{"compound": "ordered Sn0.5Ge0.5Bi2Te4", "space_group": "C2/m, monoclinic", "system": "2D sheet, 2-layer", "method": "rev-vdW-DF2", "hole eff. mass (directional harmonic avg.) [m₀]": 0.313}
{"compound": "MoW2S6", "system": "point defect Bi(W) (site 1 of 2) in a sheet, 25% Bi doping", "method": "r²SCAN", "remark": "doubtful", "total spin moment ms of the cell [Bohr magnetons]": 0.500, "largest local magnetic moment (spin contribution) [Bohr magnetons]": 0.200}
{"compound": "Pt2NbSi3", "space_group": "Pmc2_1, orthorhombic", "system": "point defect V(Si)× (next to 1 Nb, 5 Pt and 2 Si), 24-atom cell, chemical potentials of the pure elements", "method": "r²SCAN", "formation energy [eV]": 2.74}
{"compound": "ordered Cd0.75Zn0.25Se0.5Te0.5", "space_group": "Cm, monoclinic", "method": "PET-OMat-S (machine-learned potential)", "bulk modulus K [GPa]": 41}
{"compound": "PbGeSi6C6Sn2", "space_group": "Pm, monoclinic", "method": "rVV10", "length of lattice vector a [Å]": 5.395, "lattice constant b [Å]": 3.258, "lattice parameter c [Å]": 14.67, "calculated density [g/cm^3]": 4.881, "average nearest-neighbor distance ⟨dNN⟩ [Å]": 2.028, "lattice angle β of the conventional cell [deg]": 90.69}
{"compound": "TaNb2CN2", "space_group": "I4mm, tetragonal", "method": "LDA", "electronic DOS in a window of about ±0.2 eV centered on the Fermi energy [states/eV per atom]": 0.435}
{"compound": "β′-ZnCu (110) surface", "system": "6.3 Å thick film", "method": "r2SCAN+D3(BJ)", "remark": "doubtful: it includes the strain energy of another functional's geometry", "surface formation energy [J m⁻²]": 1.69}
{"compound": "ordered MgS0.5Se0.5 (11-20) surface", "space_group": "R3m, rhombohedral", "system": "8.3 Å thick film", "method": "r²SCAN", "electron affinity χ [eV]": 3.05}
{"compound": "GaSe", "system": "2D sheet", "method": "PBE+D4", "E_vac − E_VBM [eV]": 5.82}
{"compound": "Au2K2GeSe4", "system": "(010)-cut slab, ~10 Å thick, indexed on the ordered crystal's axes, outermost Se replaced by Te", "method": "PW91", "electron affinity χ [eV]": 3.68}
{"compound": "ZnBa2O3", "space_group": "C2/c, monoclinic", "method": "MACE-MPA-0 (machine-learned potential)", "average volume per atom [A^3/atom]": 18.3, "experimental value": "volume = 17.36 Å³/atom (diffraction)"}
{"compound": "ordered InGa0.5Al0.5O3", "space_group": "Cm, monoclinic", "system": "point defect Si(In) (4-fold site), substitution level 1/6", "method": "GGA-PBEsol", "length of lattice vector a [Å]": 12.61, "lattice constant b [Å]": 3.170, "lattice parameter c [Å]": 5.941, "average distance from the dopant site to its 4 nearest neighbors [Å]": 1.652, "ΔV/V (per-atom volumes) [%]": 0.455}
{"compound": "MnNa2Cl4 (010) surface", "space_group": "Pbam, orthorhombic", "system": "12.0 Å thick film", "method": "GGA-PBE", "E_vac − E_VBM [eV]": 5.74}
{"compound": "TiAgTlCsF6", "space_group": "F-43m, cubic", "method": "RPBE", "magnetic moment [Bohr magnetons per atom]": 0.10}
{"compound": "4H-SiC", "system": "point defect N(C) (site 2 of 2), doped at 1 in 16, biaxially strained by -1% in the (0001) plane", "method": "PW91", "remark": "doubtful: it includes the strain energy of another functional's geometry", "energy of substitution [eV]": 0.15}
{"compound": "Ga2AsN (010) surface", "space_group": "Cm, monoclinic", "system": "16.0 Å thick film", "method": "HSE06@PBE", "E_vac − E_VBM [eV]": 5.57}